First-principles data

Formula; Space group; Case; Theory; Remark; Cell volume per atom [Å3/atom]; experiment
Rb2CaZnF6; Fm-3m; -; r2SCAN+D3(BJ); -; 15.4; -
Rb3KSe2; P-4m2; -; SCAN; -; 41.8; -
ZnPd2Mg6; P-3m1; -; PET-MAD-S 1.6 (machine-learned potential); -; 17.8; -
ilmenite-type zinc metasilicate; R-3; -; SCAN+rVV10; -; 8.9; ZnSiO3 (C2/c): volume = 11.05 Å³/atom (diffraction)
ordered Sn0.5Ge0.5; P3m1; under biaxial strain of +0.75% in the (11-20) plane; DFT-r2SCAN; -; 29.1; -
Sc2InS; C2/m; -; DFT-PBEsol; -; 20.2; -
ordered Al0.5Ga0.5Sb0.25As0.75; Pmm2; under biaxial strain of +0.75% in the (001) plane; MACE-MPA-0+D3(BJ) (machine-learned potential); -; 24.3; -
LaBiO2Se; P21/m; -1.5% uniaxial strain along [001]; DFT-PBEsol; -; 20.6; -
ScMg2Sb; P4/mmm; -; PET-OMAD-S (machine-learned potential); -; 21.6; -
RhAu3; Pm-3m; -; DFT (LDA); -; 15.9; -
Zn2Au2La; Fmmm; -; MACE-MPA-0 (machine-learned potential); -; 21.2; -
MoSiGe; P3_212; under 3 GPa pressure; HISS; -; 13.6; -
Ga5InP3Sb3; P3m1; under biaxial strain of -2% in the (11-20) plane; DFT-PBEsol; -; 24.5; -
ordered Cs0.75Rb0.25MgBi; I4mm; -; DFT-HSE06; -; 38.3; -
hexagonal tungsten carbide; -; -; DFT-PBEsol; -; 10.3; volume = 10.38 Å³/atom (diffraction)
ordered Ge0.375Si0.625; R3m; -; DFT-r2SCAN; -; 21.1; -
LuAlSn; P-6m2; -; SCAN; -; 21.8; -
AlB3N3P; R3m; -; AM05; -; 8.4; -
Pb4SeS2Te; Cmmm; -; DFT (LDA); -; 27.1; -
GaZnAuTi; Pmmm; -; r2SCAN+SOC; -; 15.6; -
SiP; P-3m1; +2% biaxial strain in the (0001) plane; r2SCAN+D3(BJ); -; 20.8; unstrained SiP (Cmc21): volume = 20.64 Å³/atom (293 K, diffraction)
ordered W0.75Mo0.25S0.75Se1.25; P3m1; under 1.5 GPa pressure; rVV10; -; 19.7; -
Pd2Fe2Cr; I4/mmm; -; DFT-HSE06; doubtful; 14.5; -
MoWTe4; Pmm2; -; r2SCAN+rVV10; -; 28.3; -
SnCo2Ti; I4/mmm; -; BEEF-vdW; -; 14.2; SnCo2Ti (Fm-3m): volume = 13.91 Å³/atom (diffraction)
MgBaCO3F2; P6_3/m; -; DFT-PBEsol; -; 12.3; -
ordered Ba0.5Sr0.5LaAu4; Immm; -; DFT-PBEsol; -; 24.8; -
Hg4ZnCaSe4Te2; Cm; under 4 GPa pressure; DFT-PBEsol; -; 28.2; -
ordered BeZnTe0.5Se1.5; Pm; under biaxial strain of +2% in the (100) plane; optB88-vdW; -; 22.3; -
MgZnLa4N4; Cmmm; -; DFT-PBEsol; -; 18.1; -
Zn2MgSeTe2; I-4m2; -; PET-OMAD-S (machine-learned potential); -; 27.6; -
stannite Cu2ZnSiTe4; I-42m; at 1.5 GPa; DFT-PBEsol; -; 25.4; -